Computed values

According to LDA, layered hexagonal (held flat) AlN with Nd on 4.17% of the cation sites (stress-free, one quasi-random Al46Nd2N48 cell) (remark: not checked against measurements) has a lattice constant a of 3.310 Å and a lattice constant c of 4.187 Å.
At the r2SCAN level, Ca,W-codoped polar orthorhombic HfO₂ (Pca2₁) with 3.12% Ca and 3.12% W on the cation sites (fully relaxed Hf₃₀CaWO₆₄ supercell, one special quasi-random structure) (remark: not checked against measurements) shows a lattice constant a of 5.254 Å, a cell parameter b of 5.035 Å and a lattice constant c of 5.067 Å.
According to r²SCAN+rVV10, rock salt ZnO with Se on 2.08% of the anion sites (stress-free, Zn48O47Se cell) (remark: not checked against measurements) has a lattice constant a of 4.281 Å.
According to LDA, zinc blende Zn0.67Mg0.33O with Ca on 16.7% of the cation sites (stress-free, one quasi-random Zn24Mg16Ca8O48 cell) (remark: not checked against measurements) has a lattice constant a of 4.592 Å.
At the PBEsol level, rutile-phase TiO₂ containing 1 P in place of Ti and 1 N in place of O per 16 formula units (energetically most favorable arrangement found, stress-free monoclinic cell (Cm), referred to ideal rutile axes with a ≤ b) (remark: not checked against measurements; the rutile cell is partly reconstructed; the rutile cell can't hold a distortion that may lower it) shows an a of 4.609 Å, a unit-cell edge length b of 4.662 Å, a lattice parameter c of 2.942 Å, a cell volume divided by the number of formula units of 31.60 Å3 and a largest deviation of α, β or γ from 90° of 0.1 deg.
At the LDA level, sphalerite-type AlN with Li and V occupying 12.5% and 12.5% of the cation sublattice, respectively (fully relaxed Al₃₆Li₆V₆N₄₈ supercell, one special quasi-random structure) (remark: not checked against measurements) shows a lattice constant a of 4.364 Å.
At the PBEsol level, polar orthorhombic (Pca21) ZrO2 with Tb on 18.8% of the cation sites and compensating vacancies on 4.69% of the O sites (stress-free, one quasi-random Zr26Tb6O61 cell) (remark: not checked against measurements; the polar phase is strongly distorted; a more distorted form of the stress-free polar phase is lower) shows a lattice constant a of 5.235 Å, a cell parameter b of 5.125 Å and a lattice constant c of 5.159 Å.
At the PBEsol level, rock salt-type Al₀.₆₇Sc₀.₃₃N:Mg,Ti (4.17% Mg, 4.17% Ti, relative to all cations) (fully relaxed Al₂₈Sc₁₆Ti₂Mg₂N₄₈ supercell, one special quasi-random structure) (remark: not checked against measurements) shows a lattice constant a of 4.229 Å.
At the PBEsol level, perovskite-type BaTiO₃ in which lanthanum replaces 1 of the barium atoms and gallium replaces 1 of the titanium atoms in 8 formula units (single SQS realization in space group R3m, no external stress, a ≤ b ≤ c in the pseudocubic frame) (remark: not checked against measurements) shows an a of 3.970 Å, a unit-cell edge length b of 3.970 Å, a lattice parameter c of 3.970 Å, a cell volume divided by the number of formula units of 62.58 Å3, an average bond angle at the anions bridging octahedra of 173.8 deg and a largest deviation of α, β or γ from 90° of 0.1 deg.
At the LDA level, La,W-codoped polar orthorhombic Hf₀.₅Zr₀.₅O₂ (Pca2₁) with 6.25% La and 3.12% W on the cation sites (fully relaxed Zr₁₅Hf₁₄La₂WO₆₄ supercell, one special quasi-random structure) (remark: not checked against measurements) shows a lattice constant a of 5.223 Å, a cell parameter b of 5.039 Å and a lattice constant c of 5.053 Å.
At the r2SCAN level, Pca2₁ Hf₀.₅Zr₀.₅O₂ with 3.12% Sc on cation sites and 1.56% H on anion sites (fully relaxed Zr₁₆Hf₁₅ScO₆₃H supercell, one special quasi-random structure) (remark: not checked against measurements) shows a lattice constant a of 5.261 Å, a cell parameter b of 5.049 Å and a lattice constant c of 5.080 Å.
In the lab, TiSi2 (P6422) shows a = 4.69, c = 6.49 Å (film, Bragg-Brentano X-ray diffraction). According to PBEsol, TiSi2 in P6222 (C40 structure) has an a of 4.687 Å and a lattice parameter c of 6.544 Å.